Calculated properties

compound & space group & method & volume [Å³/atom] & experiment \\
\hline
Ba2SnS4 & Ama2 & PBEsol & 29.3 & Ba2SnS4 (Pna21): volume = 29.54 Å³/atom (diffraction) \\